First-principles data

r2SCAN+D3(BJ) gives gallium trichloride (P-1) (at 8 GPa) a mean atomic volume of 19.7 Å³/atom. Measurements on GaCl3 (C2/m) at ambient pressure find a volume of 29.31 Å³/atom (diffraction). DFT (LDA) predicts that FeCo2Ni (I-4m2) (-1.6% biaxial strain in the (001) plane) has a mean atomic volume of 10.1 Å³/atom. DFT-r2SCAN gives Ti3Ir4 (I4/mmm) a mean atomic volume of 15.1 Å³/atom. PET-OMat-S (machine-learned potential) predicts that magnesium oxide (R3m) has a mean atomic volume of 12.3 Å³/atom. Experiment gives MgO (Fm-3m) a volume of 9.44 Å³/atom (diffraction). PET-MAD-S 1.6 (machine-learned potential) gives SrCaSnPbTe4 (P2/m) (+1% uniaxial strain along [010]) a mean atomic volume of 34.6 Å³/atom. DFT-PBEsol gives Cd3ZnS3Te (P3m1) (at 4 GPa) a mean atomic volume of 23.9 Å³/atom. DFT-r2SCAN gives BaMg2Au3 (P4/mmm) a mean atomic volume of 21.6 Å³/atom. DFT-HSE06 predicts that TaWNb2Si4P4 (I4mm) has a mean atomic volume of 14.7 Å³/atom. r2SCAN+rVV10 predicts that Ti5Mo4Ru (P4/mmm) has a mean atomic volume of 15.3 Å³/atom. DFT-PBEsol predicts that Ti3Ni (I4/mmm) has a mean atomic volume of 14.6 Å³/atom. DFT-r2SCAN predicts that TaMo15 (Pm-3m) (+1.5% biaxial strain in the (001) plane) has a mean atomic volume of 16.1 Å³/atom. SevenNet-0+D3(BJ) (machine-learned potential) predicts that beta-oxygen (R-3m) (-1% biaxial strain in the (0001) plane) (remark: doubtful: it relaxed to a cell whose proportions differ from the given one's by over 8%) has a mean atomic volume of 19.0 Å³/atom. PET-OMat-S (machine-learned potential) predicts that Ni3Cu7 (C2/m) has a mean atomic volume of 11.4 Å³/atom. DFT-HSE06 predicts that gamma-manganese dioxide (C2/m) (remark: not the ground state) has a mean atomic volume of 9.6 Å³/atom. As measured, MnO2 (C2/m) has a volume of 9.73 Å³/atom (diffraction). PBEsol+U predicts that GdO2 (C2/m) has a mean atomic volume of 13.3 Å³/atom. DFT-r2SCAN predicts that NiCuAl2 (Imm2) has a mean atomic volume of 12.7 Å³/atom. DFT-r2SCAN predicts that GeSn11 (P31m) has a mean atomic volume of 34.2 Å³/atom. SevenNet-0 (machine-learned potential) predicts that CuMnO2 (P-1) has a mean atomic volume of 12.2 Å³/atom. Measurements on CuMnO2 (C2/m) find a volume of 11.38 Å³/atom (diffraction). DFT-PBEsol gives SrCd2As2 (P-3m1) (+0.8% uniaxial strain along [0001]) a mean atomic volume of 25.2 Å³/atom. DFT-PBEsol gives cobalt mononitride (F-43m) (+2% biaxial strain in the (110) plane) a mean atomic volume of 9.5 Å³/atom. DFT-r2SCAN predicts that MgB4 (Pnma) has a mean atomic volume of 8.9 Å³/atom. As measured, it has a volume of 9.04 Å³/atom (diffraction). DFT-HSE06 gives LiAgCrO4 (I-4) (+2.4% uniaxial strain along [001]) a mean atomic volume of 15.0 Å³/atom. DFT-r2SCAN gives Ba4Fe (Pm-3m) a mean atomic volume of 55.7 Å³/atom. PET-OMAD-S (machine-learned potential) gives LuZnSn2 (P4/nmm) a mean atomic volume of 21.8 Å³/atom. MACE-MPA-0 (machine-learned potential) gives IrRu5 (Cmmm) a mean atomic volume of 14.1 Å³/atom. DFT-PBEsol gives MnIr2Ga4 (R-3m) a mean atomic volume of 14.8 Å³/atom. SevenNet-0 (machine-learned potential) predicts that CSi7 (P-4m2) has a mean atomic volume of 17.2 Å³/atom. MACE-MPA-0 (machine-learned potential) gives Mg4Zn4S7Se (P3m1) a mean atomic volume of 22.2 Å³/atom. MACE-MPA-0 (machine-learned potential) gives Au2ZnSnS4 (P-42c) a mean atomic volume of 23.1 Å³/atom. PET-OMat-S (machine-learned potential) gives LaMnIn5 (P4/mmm) (+1% biaxial strain in the (100) plane) a mean atomic volume of 25.7 Å³/atom. DFT-r2SCAN predicts that Nb8Mn (I4/mmm) has a mean atomic volume of 17.2 Å³/atom. MEAM (force field) gives Ti2Ni3 (Cmcm) (+2% uniaxial strain along [100]) (remark: doubtful: it relaxed to a cell whose proportions differ from the given one's by over 8%) a mean atomic volume of 13.1 Å³/atom.